DFT results

SiC [Amm2], +1% biaxial strain in the (001) plane by PET-OMAD-S (machine-learned potential) -> min. optical phonon freq. at Γ (imag. as negative) 175.3 cm-1
LiCNi3 [Pm-3m] by AM05 -> net spin moment 0.0 Bohr magnetons per atom
Ca1 O6 Pb1 Sn2 [P4/mmm] by DFT (PBE) -> cell volume per atom 14 Å³/atom
Au4 Cr1 [I4/m], ferromagnetic order by rSCAN -> calculated electronic band gap 0.0 eV
Se3 W1 [P-42₁m], +1.6% (001) biaxial strain by r2SCAN meta-GGA -> calculated electronic band gap 0.3 eV
In1 N5 Sc4 [R-3m], uniaxial strain ε = +0.5% along [11-20] by DFT-LDA -> calculated minimum vertical band gap 1.260 eV
Ta6GeSi [Pm-3], +1% biaxial strain in the (001) plane by r2SCAN meta-GGA -> crystallographic density D_x 14.44 g/cm3, average nearest-neighbor distance 2.629 angstrom, d_min(Ge–first shell) 2.864 angstrom, distance from germanium to the furthest atom in its first coordination sphere 2.896 angstrom, strain along the (001) plane normal -0.757 %
Ir1 Ni3 Si4 [Pm], -0.75% (010) biaxial strain by r2SCAN meta-GGA -> unit-cell edge length a 5.155 angstrom, length of lattice vector b 3.391 angstrom, c-axis length 5.741 angstrom, crystallographic density D_x 7.954 g/cm3, average nearest-neighbor distance 2.301 angstrom, d_min(Si–first shell) 2.260 angstrom
SrPbTi2O6 [P4mm] by DFT (PBEsol) -> min. optical phonon freq. at Γ (imag. as negative) -70.25 cm-1, average high-frequency dielectric constant 7.003, mean long-wavelength refractive index 2.646, refractive index difference n_e − n_o -0.117 [lab value: Pb0.5Sr0.5TiO3 (alloy): refractive index 2.27 (film, at 532 nm)]
B1 Co2 La1 P1 [Cmcm] by DFT (PBE) -> maximum atom-resolved spin moment 0.000 μB
Ge2 Se1 Sn2 Te3 [Cm], uniaxial strain ε = +1.5% along [001] by DFT (PBE) (remark: doubtful: the gap is so narrow that the bands may be inverted) -> orientationally averaged effective hole mass (harmonic average) 0.365 m0
Br1 Cu1, sheet, constrained to the CuI lattice by LDA (VWN) -> average electron effective mass 0.42 m0
Ge4 Ir3 La2 Mn3 [P2/m], -1.5% (001) biaxial strain by DFT (PBEsol) -> distance from germanium to the furthest atom in its first coordination sphere 2.537 angstrom, strain along the (001) plane normal 1.189 %
Al1 N2 Sc1 [P3m1], pressurized to 4 GPa by DFT (PBE) -> unit-cell edge length a 3.319 angstrom, c-axis length 5.147 angstrom, crystallographic density D_x 3.380 g/cm3, average nearest-neighbor distance 1.938 angstrom, d_min(Sc–first shell) 2.019 angstrom, distance from scandium to the furthest atom in its first coordination sphere 2.149 angstrom
wurtzite CdTe, +1% (0001) biaxial strain by Stillinger-Weber (force field) -> cell volume per atom 34 Å³/atom [lab value: unstrained CdTe (F-43m): volume 34.01 Å³/atom (diffraction)]
Bi1 Fe1 Mo1 P1 [P3m1], strained +3.38% in shear between [0001] and [1-100] by SCAN -> net spin moment 0.4 Bohr magnetons per atom